When MnNiC$_2$O$_6$ (R-3) is calculated with DFT (PBE), the max. atomic spin moment m$_s$ is 4.467 μ_B. We ran revPBE+D3(BJ) on SiO$_2$ (C2/c) and found that its calculated lowest direct band-gap energy E$_{dir}$ is 6.087 eV. Experimentally, SiO2 (P42/mnm) has an optical gap of 8.75 eV (single crystal, 290 K, optical absorption threshold). When ordered Sn$_{0.125}$Si$_{0.875}$ (R3m) (biaxial ε$_∥$ = +1%, (0001) plane) is calculated with PET-OMAD-S (machine-learned potential), the ΔE vs. the undeformed cell is 2.179 meV/atom and the average of the two in-plane principal stresses (tension taken as positive) is 1.599 GPa. When SrTiO$_3$ (strontium titanium oxide) (P4mm) is calculated with r2SCAN meta-GGA, the calculated lowest direct band-gap energy E$_{dir}$ is 2.869 eV. Experiment gives SrTiO3 (Pm-3m) a smallest direct gap of 3.85 eV (spectroscopic ellipsometry at room temperature). When ordered Ta$_{0.5}$Nb$_{0.5}$C (Ama2) is calculated with DFT (PBE), the formation energy per atom is -0.23 eV atom⁻¹. We ran RPBE on KLaIrO$_4$ (potassium lanthanum iridium oxide) (I4mm) (biaxial ε$_∥$ = -0.75%, (110) plane) and found that its calculated band-gap energy is 0.00 eV. When ordered AlP$_{0.8}$Sb$_{0.2}$ (I-4) is calculated with MACE-MPA-0 (machine-learned potential), the elastic stiffness coefficient c$_{44}$ is 56.57 GPa, the Hill-averaged Poisson ratio is 0.293, the empirically predicted hardness H$_V$ is 6.352 GPa, the polycrystalline P-wave velocity is 7.109 km/s, the isotropic aggregate V$_S$ is 3.845 km/s and the Debye temperature from elastic constants is 454.5 K. When ordered Ge$_{1.5}$Si$_{1.5}$N$_4$ (R3) ([0001] axis strained uniaxially by +0.75%) is calculated with DFT (PBEsol), the calculated lowest direct band-gap energy E$_{dir}$ is 3.070 eV. When intermetallic Fe$_2$Ni$_5$ (R-3m) (biaxial ε$_∥$ = +0.75%, (11-20) plane) is calculated with DFT (PBEsol), the atomic volume is 10.7 Å^3/atom. We ran DFT (PBEsol) on SnWO$_5$ (tin tungsten oxide) (Pm) (biaxial ε$_∥$ = +0.8%, (001) plane) and found that its atomic volume is 13.8 Å^3/atom. We ran EAM (force field) on intermetallic TiMg (Pm-3m) (remark: without LO-TO splitting) and found that its top zone-centre optical mode is 319 1/cm. We ran r2SCAN meta-GGA on intermetallic Cu$_2$NiSn (F-43m) and found that its atomic volume is 13.5 Å^3/atom. In the lab, Cu2NiSn (Fm-3m) shows a volume of 13.26 Å³/atom (diffraction).